Computed values

Calculations on rocksalt cadmium monosulfide (Fm-3m) ((110) in-plane biaxial strain of +1%, no out-of-plane cell relaxation) with DFT (r2SCAN) (remark: without LO-TO splitting) yield a top zone-centre optical mode of 130 cm^-1. When CdS (F-43m) is measured, the highest zone-centre phonon is 246 cm⁻¹ (film, 4.1 nm, 100 K, in situ resonant Raman). With DFT (LDA), we obtain for cubic FeH6Sr2 (Fm-3m) (remark: doubtful) a hole effective mass (harmonic mean over directions) of 7.185 m_0. With DFT (r2SCAN), we obtain for rhombohedral GaN (gallium mononitride) (R3m) a calculated E_gap of 2.24 eV. In the lab, GaN (2H, P63mc) shows a band gap of 3.39 eV (300 K). Calculations on tetragonal Ga2LaSb (P4/mmm) with hybrid DFT (HSE06) (remark: doubtful) yield an average v_F of 6.351 10⁵ m/s. With HSE12s, we obtain for cubic CuGaMgRh (F-43m) (same cell size and shape as MgRhPdGa) a DOS near E_F (about ±0.2 eV) of 0.351 states/eV per atom and an average v_F of 9.263 10⁵ m/s. With B1WC, we obtain for zincblende zinc monoxide a calculated E_gap of 2.08 eV. When ZnO (F-43m) is measured, the band gap is 3.27 eV (zinc blende). With SCAN+rVV10, we obtain for hexagonal Mg3N2 (trimagnesium dinitride) (P6_3/mmc) (biaxial ε_∥ = +3%, (0001) plane) a strain energy per atom of 19.09 meV atom⁻¹ and a mean in-plane normal stress in the tension-positive convention of 7.898 GPa. With DFT (PBEsol), we obtain for Li3PSe3S (Cm) a static k value of 8.1.